Formula, Symmetry, Case, Method, Remark, Result, measured
Cd3Hg2Zn2S7, Cm, "Ga substituting for Hg (site 1 of 2), 1 in 6", WC, -, calculated widest gap near the Fermi level 0.334 eV; calculated gap between filled and empty levels 0.000 eV, -
W₂BiAgO₈, "I4̄, tetragonal", "neutral Li in an interstitial position, relative to the pure elements, supercell of 24 atoms", LDA, doubtful: it includes the strain energy of another functional's geometry, formation energy -1.23 eV, -
Co2ZrSi2, I4/mmm, "Ge substituting for Co, 1 in 10", rMS-RPBEl, -, density of states within about 0.4 eV of the Fermi level 0.524 states/eV per atom, -
beta-Mg₂SiO₄, -, -, r2SCAN, -, lattice constant a 5.700 Å; lattice constant b 11.44 Å; lattice constant c 8.249 Å, "a = 5.7, b = 11.438, c = 8.257 Å (diffraction, on the paper's own axes)"
Zn5S2SeTe2, I-4m2, "(100) surface, 4.0 Å film", HSE06, -, ionization potential 5.65 eV, -
ScSbO4, C2/c, "neutral Sb vacancy, 24-atom cell", r2SCAN, -, mean outward shift of the defect site's first shell of neighbours 0.268 Å; largest shift of a host atom 0.479 Å, -
Zr₂Hf₃Se₆Te₄, "P3m1, trigonal", "neutral Se-on-Te antisite (site 1 of 4), relative to the pure elements, supercell of 45 atoms", rVV10, -, formation energy -0.81 eV, -
PtCoMnTi, "F4̄3m, cubic", "substitutional Hf on the Ti site, 1 out of 8", r2SCAN, -, density of states within about 0.4 eV of the Fermi level 0.456 states/eV per atom; spin polarisation near the Fermi level 47.31 %; net spin moment of the cell 47.31 μB; largest spin moment on one atom 3.890 μB, -
PdCo₅Fe, "R3m, rhombohedral", -, MACE-MPA-0 (machine-learned potential), -, shear modulus (Hill average) 74.23 GPa; Young's modulus (Hill average) 195.0 GPa; elastic constant C11 308.4 GPa; elastic constant C12 125.3 GPa; elastic constant C13 95.77 GPa; elastic constant C33 318.3 GPa, -
(110) Zn₃Au₄Ni surface, "P4/mmm, tetragonal", t_film = 11.1 Å, AM05, -, density of states within about 0.2 eV of the Fermi level 0.383 states/eV per atom, -
Ge₁₃Si₃, "Cm, monoclinic", "substitutional Mn on the Si site (site 2 of 3), 1 out of 12", HISS, -, calculated gap between filled and empty levels 0.000 eV; net spin moment of the cell 3 μB; largest spin moment on one atom 4.177 μB, -
L21 FeCo₂Si, -, "substitutional Sb on the Si site, 1 out of 8", HSE06, doubtful: it includes the strain energy of another functional's geometry, substitution energy 1.75 eV, -